| compound | symmetry | case | measured | method | theoretical smallest direct gap [eV] |
|---|---|---|---|---|---|
| Ca2Si | Fm-3m | - | Ca2Si (Pnma): band gap 0.9 eV (298 K) | PBEsol+SOC | 0.512 |
| cubic Ge₃N₄ | I4̄3d, #220 | - | - | r2SCAN | 2.445 |
| trigonal MgGeN₂ | P3m1, #156 | under uniaxial strain of +3% in the [0001] direction | MgGeN2 (Pna21): band gap 4.28 eV (film, optical transmittance) | TPSS | 0.207 |
| Ruddlesden-Popper Sr₂SnO₄ | I4/mmm, #139 | - | Sr2SnO4 (Cmce): optical gap 4.6 eV (roughly, at an unstated temperature, by optical absorption) | GW (G₀W₀@PBE) | 4.970 |
| hexagonal InNbC₂ | P6₃mc, #186 | (0001)-plane biaxial strain: -3% | - | HSE06@PBE | 2.264 |
| rhombohedral K₃Li₃PAs | R3m, #160 | - | - | HSE06@PBE | 1.928 |
| tetragonal ordered Cd₀.₅Hg₀.₅S | P4̄m2, #115 | under uniaxial strain of +1% in the [110] direction | - | PBE0@PBE | 1.851 |
| InGaS₃ | - | 2D form, lattice parameters set to InGaSe₃ values | - | HSE03 | 1.385 |
| monoclinic Sr₂ZrSnO₆ | C2/m, #12 | - | - | PBE | 3.835 |
| monoclinic ordered AlP₀.₇₅As₀.₂₅ | Pm, #6 | - | - | HSE06@PBE | 2.549 |
| In8P3As5 | Pm | Pm order with 42% unlike pairs | - | HSE06 | 0.717 |
| elpasolite Rb2NaAlF6 | Fm-3m | - | - | PBE | 6.795 |
| Sn2Ge2SSe3 | Pm | - | - | HSE06@PBE | 1.324 |
| rhombohedral InGaAl₂O₆ | R3, #146 | at 7.5 gigapascals | - | GW (G₀W₀@PBE) | 5.736 |
| monoclinic ordered Sn₁.₅Ge₁.₅N₄ | Pm, #6 | - | - | PBE0@PBE | 2.766 |
| trigonal CaMg₂Sb₂ | P3̄m1, #164 | under uniaxial strain of -1.2% in the [11̄00] direction | - | PBEsol | 1.469 |